Crystal  Space group  System  Functional  Remark  Result  measured
ScHfAu4Si2  Amm2  -  GGA-PBEsol  -  density of states within about 0.2 eV of the Fermi level 0.311 states/eV per atom; shear modulus (Hill average) 46.86 GPa; Young's modulus (Hill average) 127.7 GPa; Poisson's ratio (Hill average) 0.362; longitudinal speed of sound in a polycrystal 4.091 km/s; transverse speed of sound in a polycrystal 1.902 km/s  -
CdMgSeTe  R3m, no. 160  -  evGW@r²SCAN  -  theoretical smallest direct gap 2.448 eV  -
Sc3TaCo4  P4/mmm, no. 123  -  r²SCAN  -  energy of formation -0.2 eV per atom  -
Hg6ZnCd5Se4Te8  Fmm2, no. 42  under +1.2% shear between [100] and [010]  GGA-PBEsol  -  energy relative to the unstrained cell 0.108 meV/atom; shear stress 0.098 GPa  -
NaNCO  R3m, no. 160  (0001) biaxial strain, ε = -2.4%  HSE  -  theoretical smallest direct gap 6.090 eV  -
Cs2AuBi  Cmcm, no. 63  -  GGA-PBEsol  -  energy of formation -0.4 eV per atom  -
Ti4VAl3  I4/mmm, no. 139  -  GGA-PBEsol  -  bulk modulus 129 GPa  -
In3Na2TiO6  C2/m, no. 12  -  r²SCAN  doubtful: the result may have an error that comes from the set-up or the analysis  largest spin moment on one atom 0.493 μB  -
C6N6O3  P21  +2.25% biaxial strain in the (001) plane  PBEsol+D3  -  theoretical band gap 2.7 eV  -
AuAgCl6  P312, no. 149  +2.25% biaxial strain in (0001), no Poisson relaxation  HSE  -  theoretical smallest direct gap 1.466 eV; energy relative to the unstrained cell 2.585 meV/atom; mean in-plane stress, positive in tension 0.851 GPa  -
Cs3NbO8  I-42m  -  MACE-MPA-0 (machine-learned potential)  -  energy of formation -1.5 eV per atom  -
ScGa2AlN4  Pmm2, no. 25  -  GGA-PBEsol  -  lowest optical phonon at the zone centre (negative if imaginary) 138.0 cm⁻¹; mean electronic relative permittivity 5.998; onset of strong absorption (10 per μm) 3.561 eV; reflectance at 589 nm 20.43 %; refractive index at 589 nm 2.649; extinction coefficient at 589 nm 0.000  -
VTe2  P63mc  at 2 GPa  r²SCAN+rVV10  doubtful  volume 25 Å³ per atom  VTe2 (C2/m) at ambient pressure: volume = 24.47 Å³/atom (diffraction)
In6GaN7  R3  -  SevenNet-l3i5+D3(BJ) (machine-learned potential)  without LO-TO splitting  top optical phonon 577 cm⁻¹  -
AuCu2GeTe4  Ama2, no. 40  -  r²SCAN  -  energy of formation -0.1 eV per atom  -
MgGa2Te4  Aem2, no. 39  -  HSE12  doubtful: it includes the strain energy of another functional's geometry  energy relative to the I-42m order -12.32 meV/atom  -